First-principles data

- SrHfO$_3$ (space group #62), +1.2% biaxial strain in the (001) plane: PBEsol volume 13.7 Å³/atom
- rock-salt InN (space group Fm-3m): SCAN volume 12.5 Å³/atom [experimental value: InN (P63mc): volume = 15.39 Å³/atom (diffraction)]
- Sc$_2$Ni$_2$SnSe (space group #160): PET-OMat-S (machine-learned potential) volume 18.2 Å³/atom
- Al$_3$PAs$_2$ (space group #44), -1% uniaxial strain along [010]: GFN1-xTB (tight binding) volume 21.4 Å³/atom
- ordered Hf$_{0.75}$Zr$_{0.25}$Se$_2$ (space group #10): PET-MAD-S 1.6+D3(BJ) (machine-learned potential) volume 25.2 Å³/atom
- Pt$_3$Li (space group #221): PBEsol volume 14.0 Å³/atom
- La2NiO4 (space group I4/mmm): PET-OMat-S (machine-learned potential) volume 13.7 Å³/atom [experimental value: volume = 13.61 Å³/atom (diffraction)]
- Hf$_2$Nb (space group #164), at 1 GPa: PET-OMAD-S (machine-learned potential) volume 20.2 Å³/atom
- ReSSe (space group #160): PBE+D3(BJ) volume 17.9 Å³/atom
- CO$_2$ (space group #180), at 12 GPa: r2SCAN volume 7.7 Å³/atom [experimental value: CO2 (Pa-3) at ambient pressure: volume = 14.82 Å³/atom (150 K, diffraction)]
- Fe$_5$Co$_4$Pd (space group #83): PET-OMat-S (machine-learned potential) volume 12.0 Å³/atom
- TiTa2W3 (space group P2/m), +1.2% biaxial strain in the (100) plane: r2SCAN volume 16.8 Å³/atom
- RuB$_4$ (space group #58): revTPSS volume 8.1 Å³/atom
- Fe5Co3 (space group Cmmm), -1.5% biaxial strain in the (001) plane: MEAM (force field) volume 11.3 Å³/atom
- MgSnS$_2$ (space group #187): rev-vdW-DF2 volume 29.3 Å³/atom
- NiAs-type BaO, -0.5% biaxial strain in the (0001) plane: MACE-MPA-0 (machine-learned potential) volume 21.5 Å³/atom
- ordered Mg$_{0.4}$Zn$_{0.6}$S$_{0.6}$Se$_{0.4}$ (space group #160): PBE volume 22.7 Å³/atom
- R8 Ge: PBE volume 21.6 Å³/atom [experimental value: Ge (Fd-3m): volume = 22.64 Å³/atom (298 K, diffraction)]
- InB$_2$As$_3$ (space group #187): optB88-vdW volume 19.8 Å³/atom
- FeWSn2 (space group P21): PET-OMat-S (machine-learned potential) volume 18.2 Å³/atom
- Al$_4$PN$_3$ (space group #215): AM05 volume 12.7 Å³/atom
- MnSe$_2$ (space group #205): LAK (remark: doubtful) volume 23.6 Å³/atom
- HgF$_2$ (space group #225): PBE volume 14.9 Å³/atom [experimental value: volume = 14.17 Å³/atom (diffraction)]
- Zn3Sb2 (space group Pn-3m), at 3 GPa: PBEsol volume 23.2 Å³/atom